cubic Au in No. 225, (111) face, d_slab = 11.8 Å; DFT (PBEsol); mean NN distance 2.901 Å; extent of the slab's atomic coordinates along the surface normal 9.527 Å; shortest interatomic distance d_min 2.901 Å
trigonal MoHfCN in No. 156, (11-20) face, d_slab = 7.5 Å; DFT (PBE); surface energy 2.53 J/m2
tetragonal InP in No. 129; PBE+D3(BJ); computed band gap 0.00 eV [observed: InP (sphalerite, F-43m): band gap = 1.35 eV (at Γ)]
Cu4SnP10 in R3m, Se substituting for P (site 1 of 4), 1 in 20; DFT (PBEsol); substitution energy 0.76 eV
monoclinic TiHfGe2Si2 in No. 5; DFT (PBE); shortest interatomic distance d_min 2.635 Å
CuPt-ordered In0.5Ga0.5P in No. 160, substitutional S on the P site (S_P) (next to 1 P), site fraction 1/14; PET-OMAD-S+D3(BJ) (machine-learned potential); substitution energy -0.51 eV
orthorhombic TaPb2ScO6 in No. 38, neutral Pb vacancy defect (Vac_Pb), 30-atom host supercell; DFT (PBEsol); mean outward displacement of first-shell atoms from the defect site 0.240 Å; largest displacement of a host atom 0.648 Å
monoclinic Ga5InP3Sb3 in No. 6; DFT (PBEsol); formation energy from the elements -0.19 eV/atom
tetragonal GaZr2 in No. 140, (101) face, d_slab = 8.4 Å; DFT (r2SCAN) (remark: doubtful: it includes the strain energy of another functional's geometry); surface energy 1.80 J/m2
rhombohedral Sn3SeS5 in No. 146, 2D sheet, number of layers: 1; hybrid DFT (HSE06) (remark: doubtful); E_vac − E_VBM 7.22 eV
monoclinic AlB4N3P2 in No. 8, neutral Al on the P site (Al_P) (4-fold site), 30-atom host supercell; DFT (PBEsol); density of states within about 0.4 eV of the Fermi energy 0.052 states/eV per atom
orthorhombic Li4GeO4 in No. 63, neutral O vacancy defect (Vac_O) (site 2 of 2), 36-atom host supercell; HSE06@PBE; computed largest Eg near the Fermi energy 4.404 eV; computed highest occupied to lowest unoccupied eigenvalue gap 4.404 eV
orthorhombic P2Te3 in No. 62, (010) face, d_slab = 3.8 Å; DFT (LDA); E_vac − E_VBM 5.17 eV
low quartz (SiO2), (0001) face, d_slab = 7.3 Å; DFT (LDA) (remark: doubtful: it includes the strain energy of another functional's geometry); surface energy 2.55 J/m2 [observed: SiO2 (quartz, P3121): mean surface energy = 0.78 J/m² (powder)]
ZnSnAs2 in R3m, neutral Zn-on-As antisite (next to 1 Sn and 3 Zn), 28-atom cell; optB88-vdW; density of states within about 0.4 eV of the Fermi energy 0.212 states/eV per atom
hexagonal Cr2WP3 in No. 187; DFT (r2SCAN); density of states within about 0.2 eV of the Fermi energy 0.519 states/eV per atom
trigonal TaCr3CN3 in No. 156, (11-20) face, d_slab = 4.1 Å; DFT (r2SCAN) (remark: doubtful); E_vac − EF 4.09 eV
rhombohedral Zn2CdMg2O5 in No. 160; DFT (r2SCAN); computed largest Eg near the Fermi energy 1.042 eV; computed highest occupied to lowest unoccupied eigenvalue gap 1.042 eV
rhombohedral NbTaLiNaO6 in No. 146, substitutional K on the Na site (K_Na), site fraction 1/4; SevenNet-0+D3(BJ) (machine-learned potential); substitution energy 0.49 eV
rhombohedral ordered Cd0.5Zn0.5Se in No. 160, (11-20) face, d_slab = 8.3 Å; DFT (PBEsol); E_vac − E_VBM 5.73 eV
HfTi5C3N3 in Pm, neutral N-on-C antisite (site 2 of 3), 24-atom cell; DFT (PBE); mean outward displacement of first-shell atoms from the defect site 0.010 Å; largest displacement of a host atom 0.036 Å
monoclinic Ge2Sb2Se5 in No. 8, (010) face, d_slab = 11.2 Å; DFT (PBEsol); electron affinity χ 4.02 eV
monoclinic MoWS2Se2 in No. 6; HSE06@PBE; computed direct band gap 1.809 eV [observed: MoWS2Se2 (alloy, P63/mmc): optical gap = 1.74 eV (nanostructure, UV-Vis absorbance)]
Sc3C2F in P-3m1, (11-20) surface, 6.6 Å film; hybrid DFT (HSE06); computed band gap 1.44 eV
hexagonal CoRh in No. 187, (11-20) face, d_slab = 8.0 Å; DFT (PBE); mean NN distance 2.485 Å; extent of the slab's atomic coordinates along the surface normal 6.649 Å; shortest interatomic distance d_min 2.412 Å
NaHg in Cmcm; DFT (PBE); density of states within about 0.2 eV of the Fermi energy 0.392 states/eV per atom
rhombohedral NiCo in No. 166, (10-10) face, d_slab = 3.5 Å; DFT (PBEsol); surface energy 2.76 J/m2
hexagonal SnNbS2 in No. 194; MS2 (remark: doubtful); density of states within about 0.4 eV of the Fermi energy 0.348 states/eV per atom
tetragonal NiTiSi in No. 129, (001) face, d_slab = 6.2 Å; DFT (PBE); mean NN distance 2.493 Å; extent of the slab's atomic coordinates along the surface normal 3.761 Å; shortest interatomic distance d_min 2.459 Å
Ga2PAs in Pmn21, (100) surface, 5.9 Å film; revPBE+D3(BJ); surface energy 0.96 J/m2
Cs in P63/mmc, (0001) surface, 17.6 Å film; DFT (LDA); E_vac − EF 2.25 eV [observed: Cs (Im-3m): work function = 2 eV (approximate value, photoelectric)]
MnCoSn2 in Fm-3m; MACE-MPA-0 (machine-learned potential) (remark: not the ground state); formation energy from the elements 0.24 eV/atom